Calculated properties

AlSr$_{2}$O$_{3}$H (space group I4mm) (biaxial ε$_{∥}$ = +1.5%, (110) plane) was studied in r2SCAN, where its volume per atom equals 13.3 Å3/atom.

Ni$_{10}$FeMn (space group C2/m) was studied in PBEsol (remark: without LO-TO splitting), where its top zone-centre optical mode equals 308 cm⁻¹.

Zn$_{2}$Li$_{2}$Na$_{2}$SeS$_{3}$ (space group Cm) was studied in r2SCAN, where its volume per atom equals 18.8 Å3/atom.

Within LDA, Pb$_{3}$Si$_{5}$ (space group Cm) (remark: doubtful: it includes the strain energy of another functional's geometry) is found to have a formation enthalpy of 0.34 eV/atom.

IrSbP (space group P2$_{1}$/c) was studied in r2SCAN, where its formation enthalpy equals -0.64 eV/atom.

Within MS-PBEl, RhTa$_{5}$ (space group Cmmm) is found to have a density of electronic states g(E) within roughly 0.2 eV on either side of the Fermi level of 0.735 states/eV per atom.

Al5P3As2 (space group R3m) (-1.2% biaxial strain in the (0001) plane) was studied in r2SCAN, where its volume per atom equals 21.0 Å3/atom.

Y$_{3}$MgO (space group Pm$\bar{3}$m) was studied in PBEsol, where its electron-phonon resistivity at 300 K equals 29.2 uOhm cm.

Within PET-OMAD-S (machine-learned potential), Ga$_{3}$In$_{4}$P$_{2}$As$_{5}$ (space group R3m) is found to have a Voigt–Reuss–Hill shear modulus of 28.96 GPa, an E$_{Hill}$ of 74.75 GPa, a single-crystal elastic constant C11 of 101.5 GPa, a single-crystal elastic constant C12 of 38.93 GPa, a single-crystal elastic constant C13 of 33.84 GPa and a single-crystal elastic constant C33 of 119.7 GPa.

Within PBEsol, Hf4ZnC2S (space group P-6m2) (remark: without LO-TO splitting) is found to have a top zone-centre optical mode of 604 cm⁻¹.

Within LDA, ZnNb$_{6}$Ta (space group Pm$\bar{3}$) is found to have a density of electronic states g(E) within roughly 0.2 eV on either side of the Fermi level of 1.142 states/eV per atom.

As measured, unstrained RbIO3 (R3m) has a band gap of 4.0 eV (powder). RbIO3 (space group Pmn21) (on the lattice of CsIO3) was studied in evGW0@r2SCAN, where its calculated lowest direct bandgap equals 4.926 eV and its median optical transition energy E$_{med}$ equals 9.623 eV.